Calculated properties

orthorhombic Rb2PtAs2 [No. 63] was studied in r2SCAN+rVV10, where its formation energy per atom equals -0.6 eV/atom.
Within a calculation of effective masses (r2SCAN on HSE06's structure, without spin-orbit coupling), trigonal Th2N2S [No. 164] is found to have a minimum eigenvalue of the hole effective-mass tensor of 0.66 mₑ, a hole effective mass in the heaviest direction of 34.9 mₑ, a separation ΔE between the top valence band and the next lower band at the hole band edge of 1.72 eV, a closest approach in energy of the next band to the lowest conduction band in the vicinity of the CBM of 1.57 eV, a minimum splitting between the top two valence bands near the VBM of 0.84 eV and an average effective mass of the heavier carrier (r2SCAN) of 0.98 mₑ.
KAuI3 [C2/m] was studied in an independent-particle absorption spectrum (r2SCAN+rVV10, shifted to HSE06's gap), where its theoretical absorption onset relative to the band gap equals 0.02 eV.
Within PBEsol, cubic beryllium sulphide [No. 223] is found to have a full-QHA αV/3 at room temperature (PBEsol) of 4.7 ×10⁻⁶ K⁻¹ and a proportion of the expansion from γ > 0 modes offset by γ < 0 modes at room temperature in PBEsol of 27 %.
Within r²SCAN, orthorhombic potassium metavanadate [No. 57] is found to have an ε(0) of 12. In the lab, it shows a static permittivity of 9.5 (single crystal, along c).
Within r2SCAN+rVV10, orthorhombic molybdenum(VI) oxide [No. 63] is found to have a volume of 14 Å^3/atom. In the lab, MoO3 (Pnma) shows a volume of 12.69 Å³/atom (diffraction).
Within LDA, orthorhombic HfCrB4 [No. 65] is found to have an absorption length at 30.4 nm (TDDFT) of 13.3 nm, an absorption length at 58.4 nm (TDDFT) of 7.3 nm, a 30.4 nm reflectivity calculated with time-dependent DFT of 1.34 % and a 58.4 nm reflectivity calculated with time-dependent DFT of 33.8 %.
MnSn2F6 [Ccc2] was studied in r²SCAN, where its formation energy per atom equals -2.5 eV/atom.
tsumoite (bismuth monotelluride) was studied in r2SCAN+rVV10, where its theoretical electronic band gap equals 0.0 eV.
C11b tungsten disilicide was studied in r²SCAN, where its net magnetic moment μ equals 0.0 μB/atom.
tetragonal ordered BaHf0.5Ti0.5O3 [No. 99] was studied in r²SCAN, where its net magnetic moment μ equals 0.0 μB/atom.
orthorhombic KAg2AuO2 [No. 72] was studied in HSE06, where its theoretical smallest direct gap equals 1.79 eV.
Within r2SCAN+rVV10, NaCaF3 [R3c] is found to have a theoretical density of 2.79 g/cc, an energy above the convex hull of competing phases of 66 meV per atom and a cohesive energy of 4.90 eV/atom.
Sr2RuH6 [Fm-3m] was studied in r2SCAN+rVV10, where its net magnetic moment μ equals 0.0 μB/atom.
orthorhombic LuGaSiO5 [No. 55] was studied in r²SCAN, where its m*_DOS,e equals 0.50 mₑ, its smallest principal value of the conduction-band effective mass tensor equals 0.46 mₑ, its electron effective mass in the heaviest direction equals 0.55 mₑ, its interband spacing to the next-higher band at the electron band edge equals 0.67 eV, its hole density-of-states effective mass equals 6.10 mₑ and its minimum eigenvalue of the hole effective-mass tensor equals 1.57 mₑ.
Within r²SCAN, AuBe5-type ZrCu5 is found to have an energy width ΔE of the transparent range above the lowest plasmon resonance of 0.00 eV, a hyperbolic bandwidth of 0.00 eV, a C* (CIE L*C*h) of 5, a lightness index L* of 81, a redness (a*) of 4 and a b* of 3.